LDA gives C3Fe6N2 (R-3m) a density of states within about 0.4 eV of the Fermi energy of 0.888 states/eV per atom.
LDA gives BCl5H3NSiSn (P2_1/m) a hole effective mass (harmonic mean over directions) of 3.419 m₀.
PET-MAD-S 1.6 (machine-learned potential) predicts that CdPb2S4Sn (Imm2) has a largest normal-mode wavenumber at the simulation cell's Brillouin-zone center of 259.1 cm⁻¹ and a total-energy difference E − E(ordered P4mm) of 6.358 meV per atom.
r2SCAN predicts that Cd2TaN3 (C2/m) (+2.4% uniaxial strain along [100], other dimensions held) has a strain energy of 6.890 meV per atom and a tension-positive uniaxial stress of 7.115 GPa.
r2SCAN+rVV10 gives α-BW (I4_1/amd) (+3% uniaxial strain along [100]) an average volume per atom of 10.5 A^3/atom. In the lab, unstrained BW (I41/amd) shows a volume of 10.27 Å³/atom (diffraction).
PBEsol predicts that NdGaO3 (Pnma) (+3% biaxial strain in the (001) plane) has an average volume per atom of 11.8 A^3/atom. As measured, unstrained NdGaO3 (Pnma) has a volume of 11.44 Å³/atom (diffraction).
PBEsol predicts that YAlN2 (C2/m) (on the lattice of YScN2) has a hole effective mass (harmonic mean over directions) of 0.414 m₀.
HSE06 gives As2Mo2P (Imm2) (Imm2 order with 30% unlike pairs) (remark: doubtful: it includes the strain energy of another functional's geometry) a formation energy of -0.35 eV/atom.